Within r2SCAN+rVV10, SbO(AsO4) (space group P212121, #19) (remark: or more) is found to have a hole mass in the heaviest direction of 50 mₑ.
Within hybrid DFT (HSE06), Mg6GeSe8 (space group Fm-3m, #225) is found to have a calculated band gap of 0.78 eV.
FeCo2NiPt2 (space group Cmmm, #65) was studied in DFT (r2SCAN), where its largest atomic moment equals 3.21 μB, its magnetisation equals 1.30 T, its size of the spin polarisation at Fermi level equals 55 % and its lead of parallel spins over the best other order equals 52 meV per magnetic atom.
MgHf3Zn2Al18 (space group Pmm2, #25) was studied in DFT (r2SCAN), where its magnetic moment equals 0.00 μB/atom.
Within hybrid DFT (HSE06), Sr5AgAs3 (space group P63/mcm, #193) is found to have a calculated least direct gap of 0.47 eV, a calculated band gap with spin-orbit coupling of 0.46 eV, a density of 4.70 g/cm³ and an energy above competing phases of 83 meV/atom.
Within DFT (r2SCAN), GeSi3O8 (space group P-4, #81) is found to have a shear modulus of 23 GPa and a Young's modulus of 51 GPa.
Within DFT (r2SCAN), Na2PtO2 (space group Immm) is found to have a volume of 13.5 Å³/atom. When it is measured, the volume is 13.71 Å³/atom (diffraction).
Within DFT (r2SCAN), La3Si2 (space group R-3) (remark: the magnetic order is undecided) is found to have a largest atomic moment of 0.28 μB, a magnetisation of 0.18 T, a size of the spin polarisation at Fermi level of 58 % and a lead of parallel spins over the best other order of 1 meV per magnetic atom.
Within r2SCAN+rVV10, LiTi5O4 (space group P63/mmc) is found to have a density of 4.78 g/cm³, an energy above competing phases of 35 meV/atom, a cohesive energy of 6.11 eV/atom and a states at Fermi level of 0.18 per eV per atom.
Ni9Pt (space group P4/nmm) was studied in DFT (r2SCAN), where its formation energy equals 0.03 eV/atom. Experiment gives Pt0.1Ni0.9 (alloy, Fm-3m) a formation enthalpy of -2.72 kJ/mol (298 K, solid solution, from solid Pt and Ni).
silicon mononitride (SiN) (space group Pbca, #61) was studied in hybrid DFT (HSE06), where its calculated least direct gap equals 3.40 eV.
The (10-17) surface of TiSi3C4 (space group R3m) was studied in DFT (r2SCAN) (remark: may be polar), where its surface energy equals 2.96 J/m2.
Within DFT (r2SCAN), the (011) surface of Pt6Cu5As (space group Immm) is found to have a surface energy of 1.50 J/m2.
Interstitial Ni in Hf5Ge2Si3O20 (space group I41/amd) was studied in the study of a defect (r2SCAN, against HSE06's band edges), where its defect's formation energy in mid-gap, under the growth that favours it equals 3.08 eV and its mid-gap cost of interstitial Ni from its element equals 3.01 eV.
Within DFT (r2SCAN), SrBe2N2 (space group P4/mbm, #127) is found to have a density of 3.70 g/cm³, an energy above competing phases of 23 meV/atom and a cohesive energy of 4.99 eV/atom.
Na3MgP2O6N (space group C2221) was studied in hybrid DFT (HSE06), where its calculated band gap equals 5.59 eV.
potassium trifluorostannate(II) (KSnF3) (space group P212121, #19) was studied in r2SCAN+rVV10, where its density equals 3.88 g/cm³, its energy above competing phases equals 45 meV/atom and its cohesive energy equals 4.11 eV/atom.
Within HSE06+D3, KH11C6O2 (space group P-1, #2) is found to have a calculated least direct gap of 6.54 eV, a density of 1.34 g/cm³ and an energy above competing phases of 45 meV/atom.
Within r2SCAN+rVV10, Ba2La8Al2BiO3Te (space group Cmmm, #65) is found to have a volume of 28.1 Å³/atom.
Within DFT-PBEsol, K2Ag7Cd8 (space group P-3, #147) is found to have a density of 6.54 g/cm³, an energy above competing phases of 43 meV/atom and a states at Fermi level of 0.45 per eV per atom.
Within G0W0@r2SCAN (with r2SCAN's spin-orbit coupling added), caesium peroxide (Cs2O2) (space group Immm, #71) is found to have a calculated least direct gap by G0W0 with spin-orbit coupling of 4.00 eV and a calculated excess of the least direct gap over the band gap by G0W0 with spin-orbit coupling of 0.05 eV.
Ni3SiP12 (space group R-3, #148) was studied in DFT (r2SCAN), where its density equals 3.89 g/cm³, its energy above competing phases equals 28 meV/atom, its cohesive energy equals 3.95 eV/atom and its states at Fermi level equals 0.33 per eV per atom.
Ba4Al9 (space group I4/mmm, #139) was studied in DFT (r2SCAN), where its magnetic moment equals 0.00 μB/atom.
Within DFT (r2SCAN), the (110) surface of Zn3(BO3)2 (space group P-1) is found to have an ionization potential of 6.57 eV.
Within DFT-PBEsol, TiTaAuB (space group Cmcm) is found to have a shear modulus of 125 GPa and a Young's modulus of 316 GPa.
tantalum trisulphide (TaS3) (space group P21/m, #11) was studied in r2SCAN+rVV10, where its magnetic moment equals 0.00 μB/atom.
Within HSE06+D3, In3GaN4 (space group Pmn21, #31) is found to have a volume of 14.0 Å³/atom.
Within RPBE, the (151) Ni7Zn3 surface (space group Cmmm, #65) (slab: large) is found to have an adsorption energy of H by RPBE of -0.57 eV, an adsorption energy of Cl by RPBE of -1.09 eV and an adsorption energy of H less that of Cl by RPBE of 0.52 eV.
Within r2SCAN+U, LiBa2OsO6 (space group Fm-3m, #225) is found to have a volume of 13.3 Å³/atom. Experimentally, LiBa2OsO6 (Fm-3m) has a volume of 13.31 Å³/atom (diffraction).
The (116) surface of Nd2WO6 (space group I41/acd) was studied in DFT (r2SCAN) (remark: 4f levels left out), where its ionization potential equals 6.47 eV.
Zn on Ga's site in KNaGa2O4 (space group I-4) was studied in r2SCAN, against HSE06's band edges, where its defect's acceptor level, above the valence-band top equals 2.13 eV and its defect's deepest level, from the nearer band edge equals 2.13 eV.
Within DFT (r2SCAN), NdNi4In (space group F-43m) is found to have a density of 9.23 g/cm³, an energy above competing phases of 18 meV/atom and a states at Fermi level of 0.61 per eV per atom.